Cu3Au-type InPt3(311) surface, 3.6 Å thin film
functional: PBEsol
theoretical energy gap: 0.00 eV
experiment: bulk InPt3 (Cu3Au type, Pm-3m): band gap 0 eV (a metal, no gap)

CrAgTe2(10-10) surface [R-3m, No. 166], 5.7 Å thin film
functional: PBEsol+DMFT
theoretical energy gap: 0.00 eV

CuIr2Zr3 [Cmmm, No. 65]
functional: PBEsol
remark: doubtful: it relaxed to a cell whose proportions differ from the given one's by over 8%
theoretical energy gap: 0.00 eV

Pb2SeTe(110) surface [P2/m, No. 10], 7.7 Å thin film
functional: HSE06
theoretical energy gap: 1.32 eV
experiment: bulk PbSe0.5Te0.5 (alloy, Fm-3m): band gap 0.3 eV (300 K, optical gap)